We ran PBEsol on BeCu2I4 (I-42m) and found that its hole effective mass (harmonic mean over directions) is 0.604 m_e, its modulus of rigidity (Hill average) is 14.05 GPa, its Young's modulus E in the Hill approximation is 35.92 GPa, its elastic constant C11 is 38.49 GPa and its elastic constant C12 is 16.90 GPa. We ran MN15-L on orthorhombic IrSi and found that its spectral reflectance at 589 nm is 34.84 %, its RI at 589 nm is 3.580, its absorption index k at 589 nm is 1.000, its RI at 193 nm is 2.653 and its absorption index k at 193 nm is 2.086. When Ti₃Co₄Ag intermetallic (P3m1, No. 156) is calculated with r2SCAN, the net magnetic moment μ is 0.78 μB per atom. When Zn₃Mg₂S₂Te₃ (R3m, No. 160) is calculated with r2SCAN, the volume per atom is 26.5 Å3/atom. We ran r2SCAN on BaZnGa₂Ge (barium zinc gallium germanide) (F222, No. 22) (F222 order) and found that its calculated energy gap is 0.00 eV. We ran PBEsol+D3(BJ)+SOC on C3H12TlN (R3m) (at 3 GPa) and found that its volume per atom is 8.1 Å3/atom. When RbCrS2O8 (P-3) is calculated with vdW-DF2, the net magnetic moment μ is 0.25 μB per atom. In experiments on it, the saturation moment per atom is 0.25 μB (powder, 1.8 K, magnetisation against field). When HgPbSSe (P2/m, No. 10) is calculated with PBEsol, the calculated energy gap is 0.00 eV.